We ran HISS on a neutral niobium-site vacancy in NbNiSn in F-43m (24-atom cell) and found that its electronic density of states near the Fermi level (within about 0.4 eV) is 0.411 states/eV per atom.
When Ga2Ti2O7 in P21/c is calculated with PBEsol, the softest optical mode frequency at q = 0 (negative if unstable) is 23.19 1/cm.
We ran r2SCAN on Ge4Si3Ta in P-43m and found that its crystal density is 5.102 g/cm^3, its average nearest-neighbour interatomic distance is 2.439 Å, its a-axis lattice constant is 5.655 Å, its mean interatomic distance between silicon and its 4 nearest neighbouring atoms is 2.428 Å and its mean interatomic distance between tantalum and its 4 nearest neighbouring atoms is 2.514 Å.
We ran r2SCAN on the (110) surface of La5Ag4Sn in P4/mmm (10.5 Å film) and found that its electronic density of states near the Fermi level (within about 0.2 eV) is 0.973 states/eV per atom.
We ran HSEsol on the (010) facet of Be2Se3Zn in Cc (11.3 Å film) and found that its theoretical direct band gap is 3.717 eV.
When P substituting for O in Li2O in Pnma (1 in 16) is calculated with vdW-DF-cx, the theoretical widest band gap in the vicinity of the Fermi level is 3.818 eV and the theoretical E_LUMO − E_HOMO is 0.364 eV. Measurements on undoped Li2O (Fm-3m) find a band gap of 8.0 eV.
When the (001) facet of AlCu2 in Cmcm (6.4 Å film) is calculated with LDA, the work function φ is 4.86 eV.
We ran PBEsol+DMFT on the (100) facet of CoMn3 in I4/mmm (3.5 Å film) and found that its theoretical energy gap is 0.00 eV.
When the (110) facet of AsMgPt in F-43m (12.8 Å film) is calculated with PBEsol, the work function φ is 4.23 eV.
We ran vdW-DF3-opt1 on CaGe2Rh2Sr in P4mm and found that its B0 is 63 GPa.
When a neutral bismuth-site vacancy (site 2 of 3) in Bi3SSbTe5 in Cm (30-atom cell) is calculated with PBEsol+D3(BJ) (remark: doubtful: the moment doesn't fit the electron count, so bands are partly filled on this k-mesh), the net spin magnetization integrated over the cell is 0.859 μ_B and the highest spin magnetic moment among all atomic sites is 0.139 μ_B.
When a neutral Y vacancy (4-fold site) in Y4RuIr in C2/c (24-atom cell) is calculated with r2SCAN, the electronic density of states near the Fermi level (within about 0.4 eV) is 0.688 states/eV per atom.
When a substitutional cadmium impurity at the zinc site in BaLa2O5Zn in I4/mcm (1 in 4) is calculated with HSEsol, the theoretical widest band gap in the vicinity of the Fermi level is 4.431 eV and the theoretical E_LUMO − E_HOMO is 4.431 eV. When BaLa2O5Zn (I4/mcm) is measured, the optical gap is 4.7 eV (roughly, from a Tauc plot for an indirect gap, at an unstated temperature, by diffuse reflectance, on a powder).
When Cl2H3Rb5 in C2/m is calculated with HSE06, the volume is 31.4 Å³/atom.
We ran LAK on a substitutional gallium impurity at the indium site in chalcopyrite AgInSe2 (1 in 10) (remark: doubtful: it includes the strain energy of another functional's geometry) and found that its substitutional energy is 0.12 eV.
We ran HSE12 on the (100) facet of Al3Co4Ta in I4/mmm (8.2 Å film) (remark: doubtful) and found that its work function φ is 4.50 eV.